First-principles data

formula	symmetry	case	functional	remark	result	experiment
gallium orthovanadate	I41/a	-	SCAN	-	hole mass (harmonic mean over directions) 2.555 m_e	-
CBr2Se4	Pna21	+1.5% uniaxial deformation along [010]	r²SCAN+D3(BJ)	doubtful: it relaxed to a cell whose proportions differ from the given one's by over 8%	hole mass (harmonic mean over directions) 2.737 m_e; energy relative to the unstrained cell 0.235 meV/atom; uniaxial stress, positive in tension 0.178 GPa	-
KHgNO3Cl2	P63/mmc	-	DFT (PBEsol)	doubtful	hole mass (harmonic mean over directions) 9.211 m_e	-
Ba3Zn2O5	Immm	-	DFT (PBEsol)	doubtful: the gap is so narrow that the bands may be inverted	hole mass (harmonic mean over directions) 1.666 m_e	-
C10H8Br2F2N2Pd	P-1	pressure: 1 GPa	hybrid DFT (HSE06)	doubtful	hole mass (harmonic mean over directions) 1.825 m_e	-
zirconium(IV) molybdate	C2/m	-	r²SCAN+D3(BJ)	-	hole mass (harmonic mean over directions) 2.249 m_e	-
C4H21NO6	P21/m	pressure: 0.5 GPa	r²SCAN+D3(BJ)	doubtful: two programs disagree under rVV10	hole mass (harmonic mean over directions) 4.487 m_e	-
C4H9Cl2F3O3PTeSb	P21/c	-	optB88-vdW	-	hole mass (harmonic mean over directions) 3.989 m_e	-
scandium(III) fluoride	P63/mmc	keeping the YF3 lattice	DFT (r2SCAN)	-	hole mass (harmonic mean over directions) 2.635 m_e	-
alpha-caesium lead bromide	-	-	DFT (PBEsol)	-	hole mass (harmonic mean over directions) 0.137 m_e	CsPbBr3 (Pnma): hole mass = 0.24 m_e (single crystal, angle-resolved photoelectron spectroscopy)
Zn4S2SeTe	P3m1	-2% uniaxial strain along [0001]	DFT (r2SCAN)	-	hole mass (harmonic mean over directions) 0.336 m_e; energy relative to the unstrained cell 3.376 meV/atom; uniaxial stress, positive in tension -2.256 GPa	-
NaNbS2	P-6m2	-3% equibiaxial strain in (0001), other strain components zero	DFT (PBEsol)	doubtful	hole mass (harmonic mean over directions) 0.716 m_e	-
MgZrS2	P63/mmc	-	WC	-	hole mass (harmonic mean over directions) 0.400 m_e	-
MgCdCl2	C2/m	-	optB86b-vdW	-	hole mass (harmonic mean over directions) 0.343 m_e; shear modulus (Hill average) 8.19 GPa; Young's modulus (Hill average) 20.99 GPa; energy relative to the R-3m structure -14.95 meV/atom; Poisson's ratio (Hill average) 0.282	-
Mg2Hg2ZnTe5	I-4m2	under biaxial strain of -1% in the (001) plane	vdW-DF-C09	-	hole mass (harmonic mean over directions) 0.198 m_e	-
KBa2BiO5	Immm	-	LAK	doubtful	hole mass (harmonic mean over directions) 1.920 m_e	-
Ba3ZrTi2O9	P-3m1	-	AM05	-	hole mass (harmonic mean over directions) 1.135 m_e	-
InGaS3	P61	under biaxial strain of -1% in the (0001) plane	DFT (r2SCAN)	doubtful: two programs disagree under PBEsol	hole mass (harmonic mean over directions) 6.204 m_e	-
Li2HgGeS2Se2	Fmm2	under biaxial strain of +2% in the (001) plane	DFT (r2SCAN)	doubtful	hole mass (harmonic mean over directions) 0.608 m_e	-
disilver carbonate	P21/m	-1.5% uniaxial deformation along [100]	LAK	doubtful	hole mass (harmonic mean over directions) 1.276 m_e	-
KInF3	R3	-	DFT (PBEsol)	doubtful	hole mass (harmonic mean over directions) 1.927 m_e	-
Cd5ZnS3Se3	P3m1	-2.25% equibiaxial strain in (10-10), other strain components zero	TPSS	-	hole mass (harmonic mean over directions) 0.304 m_e	-
Ca2CPNIBr	Pm	-	HLE17	doubtful	hole mass (harmonic mean over directions) 2.135 m_e	-
Zn2SeS	P-4m2	-	MVS	-	hole mass (harmonic mean over directions) 0.437 m_e	-